Calculations on SrCuSb (P63/mmc, no. 194) with WC yield a volume of 25.4 Å³/atom.
With PET-MAD-S 1.6 (machine-learned potential), we obtain for a neutral P-site vacancy (site 3 of 4) in Hf3Si3P8 (Imm2, no. 44) (28-atom supercell, referenced to the pure elements) a formation energy of 0.47 eV.
Calculations on the (11-20) surface of SrGaSiH (P3m1) (8.4 Å film) with GGA-PBEsol (remark: doubtful: it includes the strain energy of another functional's geometry) yield a surface energy of 0.94 J/m2.
Calculations on AgTaS3(001) surface (Pnma, no. 62) (film thickness 12.3 Å) with GGA-PBEsol yield an electron affinity of 5.30 eV.
Calculations on C54 titanium disilicide(010) surface (Fddd, no. 70) (film thickness 6.1 Å) with GGA-PBE yield a density of states within about 0.2 eV of the Fermi level of 0.606 states/eV per atom.
Calculations on a neutral Ta-site vacancy in 2H-tantalum(IV) sulfide (supercell size: 24 atoms, chemical potential limit: S-rich) with PET-OMAD-S (machine-learned potential) (remark: doubtful: it includes the strain energy of another functional's geometry) yield a formation energy of 2.32 eV.
Calculations on a (111)-oriented film of La3In (~9 Å thick, outermost In replaced by Sn) with optB88-vdW yield a density of states within about 0.2 eV of the Fermi level of 1.373 states/eV per atom.
With GGA-PBEsol, we obtain for InAlSb2 (P3m1) a lattice constant a of 4.470 Å, a lattice constant c of 7.361 Å, a density of 5.022 g/cm³, a mean distance to the nearest neighbour of 2.710 Å and a shortest distance between two atoms of 2.675 Å.
Calculations on zinc blende SiGe(110) surface (F-43m, no. 216) (H-terminated 11.9 Å slab) with GGA-PBE yield an electron affinity of 3.47 eV.
Calculations on N-site C (site 2 of 6) in GaAl2N3 (P3m1, no. 156) (16.7% C substitution) with PBE0 (remark: doubtful) yield a net spin moment of the cell of 0.120 μB and a largest spin moment on one atom of 0.079 μB.
Calculations on a sheet of InGaTe2 with PET-OMat-S+D3(BJ) (machine-learned potential) yield a formation energy of -0.22 eV/atom.
With DFT-LDA, we obtain for ZnCdAl4O8 (F-43m, no. 216) a mean electron effective mass of 0.34 m_e.
With HSE06 hybrid DFT, we obtain for S-site N in rock salt strontium sulphide (1 out of 16) (remark: doubtful) a calculated widest gap near the Fermi level of 2.065 eV. In experiments on undoped SrS (Fm-3m), the band gap is 4.1 eV.
Calculations on the (001) facet of barium cerium oxide (BaCeO3) (Pnma, no. 62) (film thickness 9.3 Å) with r2SCAN meta-GGA yield an electron affinity of 3.12 eV.
Calculations on Bi substituting for Mo in TiNb2MoN4 (P-6m2) (1 in 4) with PET-MAD-S 1.6 (machine-learned potential) yield a substitution energy of 5.84 eV.
Calculations on AlSc4N5 (I4/m) with PET-OMat-S (machine-learned potential) yield a formation energy of -1.75 eV/atom.
With HSEsol, we obtain for WSn2(0001) surface (P6222, no. 180) (film thickness 5.0 Å) (remark: doubtful: the k-mesh, or the interpolation on it, may be too coarse) a work function of 4.44 eV.
With HSE06 hybrid DFT, we obtain for In-site Hf (site 1 of 2) in In2AlP3 (P3m1, no. 156) (1 out of 8) (remark: doubtful: the run may have ended in a false, metastable or unconverged electronic or spin state) a calculated widest gap near the Fermi level of 1.884 eV, a net spin moment of the cell of 0.000 μB and a largest spin moment on one atom of 0.000 μB.
Calculations on Hf3Co2Ge3 (Cmcm) with GGA-PBEsol yield a lattice constant a of 3.918 Å, a lattice constant b of 9.682 Å, a lattice constant c of 13.19 Å, a density of 11.57 g/cm³, a mean distance to the nearest neighbour of 2.488 Å and a shortest distance between two atoms of 2.304 Å.
Calculations on Li3Ga2AlO6(100) surface (C2/m, no. 12) (film thickness 12.9 Å) with DFT-LDA yield an ionization energy of 5.50 eV.
Calculations on diamond-cubic germanium(111) surface (H-terminated 6.7 Å slab) with HSEsol yield an ionization energy of 5.06 eV.
With PBE+D3(BJ), we obtain for a neutral Se-on-Ge antisite in Sn2GeSSe5 (P1, no. 1) (36 atoms/cell) a mean outward shift of the defect site's first shell of neighbours of 0.076 Å and a largest shift of a host atom of 0.100 Å.
With PET-OMat-S (machine-learned potential), we obtain for Sb substituting for Ge (site 2 of 5) in Ge5Si5C2 (Pm) (1 in 20) a substitution energy of 0.20 eV.
With rev-vdW-DF2, we obtain for a 2D form of NbSnSe2Te2 (P2/m, no. 10) (2-layer) a work function of 5.39 eV.
With GGA-PBEsol, we obtain for RuCoCu2(11-20) surface (P3m1, no. 156) (film thickness 7.7 Å) a work function of 4.53 eV.
With GGA-PBE, we obtain for C-site N in Si2CO6 (C2, no. 5) (1 out of 4) a largest spin moment on one atom of 0.290 μB.
With GGA-PBEsol, we obtain for the (10-10) surface of Li6SbAs (R-3m) (5.2 Å film) a mean distance to the nearest neighbour of 2.494 Å, a distance between the film's outermost nuclei of 3.944 Å and a shortest distance between two atoms of 2.378 Å.
Calculations on TaNbP2 (Imm2, no. 44) with GGA-PBEsol yield a bulk modulus of 211 GPa.
With GGA-PBEsol, we obtain for β-GaAlO3(100) surface (film thickness 5.9 Å) (remark: doubtful: it includes the strain energy of another functional's geometry) a surface energy of 0.94 J/m2.
Calculations on InGaSbBi (R3m, no. 160) with PET-MAD-S 1.6 (machine-learned potential) yield a bulk modulus of 39 GPa.
Calculations on Hf2SSe3 (C2/m) with PBE+D3(BJ) yield a mean spacing of the layers of 6.045 Å.
Calculations on Fe2ScIn3S8 (R-3m, no. 166) with GGA-PBEsol yield a net magnetic moment of 0.57 μB/atom.